Calculated properties

We ran PBEsol on KLaPbNbO₆ (F-43m, #216) (at a pressure of 2.5 GPa) and found that its lattice constant a is 8.333 Å, its mean distance to the nearest neighbour is 2.177 Å and its mean distance from the Pb site to its 6 nearest neighbours is 2.216 Å. We ran PBEsol on AlCu (P2₁/m, #11) and found that its lattice constant a is 6.199 Å, its lattice constant b is 2.703 Å, its lattice constant c is 6.761 Å, its density is 5.571 g/cm³, its mean distance to the nearest neighbour is 2.505 Å and its β of the conventional cell is 107.7 °. In experiments on AlCu (body-centered orthorhombic), the density is 5.13 g/cm³. When LaYCr2O6 (R3) (-1% uniaxial strain along [0001]) is calculated with PBE, the lattice constant a is 5.528 Å, the lattice constant c is 12.97 Å, the density is 6.206 g/cm³, the mean distance to the nearest neighbour is 2.044 Å, the shortest distance from Cr to its first shell of neighbours is 1.966 Å and the longest distance from Cr to its first shell of neighbours is 1.995 Å. We ran r2SCAN on Bi2ScAlO6 (P4/mmm) (at 4 GPa) and found that its lattice constant a is 3.906 Å, its lattice constant c is 7.670 Å, its density is 8.313 g/cm³, its mean distance to the nearest neighbour is 2.051 Å, its shortest distance from Bi to its first shell of neighbours is 2.689 Å and its longest distance from Bi to its first shell of neighbours is 2.786 Å. When Sr₂RuSnO₆ (I4/m, #87) (+1.6% strain applied along the [001] axis) is calculated with PBE, the lattice constant a is 5.645 Å, the lattice constant c is 8.326 Å, the density is 6.146 g/cm³, the mean distance to the nearest neighbour is 2.140 Å, the shortest distance from Ru to its first shell of neighbours is 2.018 Å and the longest distance from Ru to its first shell of neighbours is 2.027 Å. When MgSnSeTe (P-6m2) is calculated with r²SCAN+rVV10, the lattice constant a is 4.478 Å, the lattice constant c is 16.32 Å, the density is 4.097 g/cm³, the mean distance to the nearest neighbour is 2.726 Å, the shortest distance from Mg to its first shell of neighbours is 2.683 Å and the longest distance from Mg to its first shell of neighbours is 2.703 Å. We ran PBEsol on KMgLaN₂ (P-4m2, #115) (at a pressure of 3 GPa) and found that its lattice constant a is 4.260 Å, its lattice constant c is 6.010 Å, its density is 3.508 g/cm³, its mean distance to the nearest neighbour is 2.455 Å and its mean distance from the La site to its 4 nearest neighbours is 2.327 Å. When IrCu₂ (I4/mmm, #139) (-1% equibiaxial strain in (110)) is calculated with PBEsol, the lattice constant a is 2.636 Å, the lattice constant c is 10.58 Å, the density is 14.43 g/cm³, the mean distance to the nearest neighbour is 2.518 Å, the shortest distance from Cu to its first shell of neighbours is 2.483 Å and the longest distance from Cu to its first shell of neighbours is 2.636 Å. When Sc₂GaAlO₆ (Cm, #8) (+3.6% equibiaxial strain in (100)) is calculated with PBEsol, the lattice constant a is 11.75 Å, the lattice constant b is 3.274 Å, the lattice constant c is 5.981 Å, the density is 4.119 g/cm³, the mean distance to the nearest neighbour is 1.902 Å and the shortest distance from O to its first shell of neighbours is 1.789 Å. When SrCaRu₂O₆ (I-42m, #121) (-3% strain applied along the [110] axis) is calculated with PBEsol, the lattice constant a is 5.351 Å, the lattice constant c is 7.949 Å, the density is 6.218 g/cm³, the mean distance to the nearest neighbour is 2.050 Å, the shortest distance from O to its first shell of neighbours is 1.928 Å and the longest distance from O to its first shell of neighbours is 1.990 Å. When GaNbO₄ (C2/m, #12) (+0.75% equibiaxial strain in (010)) is calculated with PBEsol, the lattice constant a is 12.63 Å, the lattice constant b is 3.766 Å, the lattice constant c is 6.663 Å, the density is 4.993 g/cm³, the mean distance to the nearest neighbour is 1.886 Å and the shortest distance from O to its first shell of neighbours is 1.802 Å. When GaNbO4 (C2/m) is measured, a = 12.66, b = 3.792, c = 6.615 Å (diffraction, on the paper's own axes). When ordered ZrGe₀.₇₅Sn₀.₂₅ (P3m1, #156) (-1.2% equibiaxial strain in (0001)) is calculated with PBEsol, the lattice constant a is 3.526 Å, the lattice constant c is 15.69 Å, the density is 6.898 g/cm³, the mean distance to the nearest neighbour is 2.696 Å, the shortest distance from Zr to its first shell of neighbours is 2.739 Å and the longest distance from Zr to its first shell of neighbours is 3.526 Å. We ran PBEsol on Ta₅MoC₃N₃ (P3m1, #156) and found that its lattice constant a is 2.981 Å, its lattice constant c is 16.40 Å, its density is 14.19 g/cm³, its mean distance to the nearest neighbour is 2.183 Å, its shortest distance from Ta to its first shell of neighbours is 2.173 Å and its longest distance from Ta to its first shell of neighbours is 2.240 Å. We ran r2SCAN on MgLaLuO₄ (I4mm, #107) (at a pressure of 3 GPa) and found that its lattice constant a is 3.789 Å, its lattice constant c is 12.01 Å, its density is 7.746 g/cm³, its mean distance to the nearest neighbour is 2.046 Å, its shortest distance from O to its first shell of neighbours is 1.895 Å and its longest distance from O to its first shell of neighbours is 2.300 Å. We ran PBE on Y2GaAsN4 (P3m1) (at 3 GPa) and found that its lattice constant a is 3.756 Å, its lattice constant c is 10.04 Å, its density is 5.126 g/cm³, its mean distance to the nearest neighbour is 2.056 Å and its mean distance from the As site to its 4 nearest neighbours is 2.105 Å. When orthorhombic ZnGeN₂ (Pna2₁, #33) is calculated with PBEsol, the lattice constant a is 5.459 Å, the lattice constant b is 6.420 Å, the lattice constant c is 5.197 Å, the density is 6.054 g/cm³ and the mean distance to the nearest neighbour is 1.906 Å. Measurements on ZnGeN2 (Pna21) find a = 5.454, b = 6.441, c = 5.194 Å (diffraction, on the paper's own axes).